First-principles data

Sc2InAl2N5 (Immm)
functional: r2SCAN meta-GGA
volume per atom: 10.6 Å³/atom

SnS2 (Fd-3m), -0.5% biaxial strain in the (001) plane
functional: DFT (PBE)
volume per atom: 24.3 Å³/atom

CoMn (R-3m)
functional: PET-OMat-S (machine-learned potential)
volume per atom: 10.4 Å³/atom

Fe5CoPtNi (P4/mmm)
functional: SevenNet-0 (machine-learned potential)
volume per atom: 12.1 Å³/atom

SnGe$_5$N$_8$ (F$\bar{4}$3m, No. 216), uniaxial strain ε = -1.6% along [001]
functional: DFT (PBE)
volume per atom: 10.8 Å³/atom

In$_4$NPAs$_2$ (Pm, No. 6), uniaxial strain ε = +2.4% along [010]
functional: DFT (PBE)
volume per atom: 25.2 Å³/atom

Au-Ag-In compound AuAg$_{12}$In$_3$ (Pmmm, No. 47)
functional: DFT (PBEsol)
volume per atom: 17.5 Å³/atom

Co8Si3Ge (Pm), spins alternating (010) planes
functional: DFT (PBE)
volume per atom: 10.8 Å³/atom

Os2AuZn4Ga (R-3m)
functional: DFT (PBE)
volume per atom: 14.6 Å³/atom

Sn$_3$Si$_3$C$_4$Ge$_2$ (Cm, No. 8)
functional: PET-OMAD-S (machine-learned potential)
volume per atom: 16.0 Å³/atom

wurtzite InP (P6$_3$mc, No. 186)
functional: PET-MAD-S 1.6 (machine-learned potential)
volume per atom: 25.7 Å³/atom
experiment: InP (F-43m): volume = 25.27 Å³/atom (diffraction)

Ge$_3$Si$_5$ (Cm, No. 8), at 4 GPa
functional: r2SCAN meta-GGA
volume per atom: 20.2 Å³/atom

cadmium oxide CdO (F$\bar{4}$3m, No. 216)
functional: DFT (PBE)
volume per atom: 17.2 Å³/atom
experiment: CdO (Fm-3m): volume = 12.94 Å³/atom (diffraction)

Fe-Co-Pt-Ni compound Fe$_4$CoPt$_2$Ni (Cm, No. 8)
functional: PET-OMat-S (machine-learned potential)
volume per atom: 12.7 Å³/atom

In2ScAlO6 (P-6m2)
functional: DFT (PBE)
volume per atom: 12.3 Å³/atom

cadmium phosphide CdP$_2$ (I4$_1$22, No. 98)
functional: PBEsol+D3(BJ)
volume per atom: 20.8 Å³/atom
experiment: CdP2 (Pna21): volume = 23.07 Å³/atom (diffraction)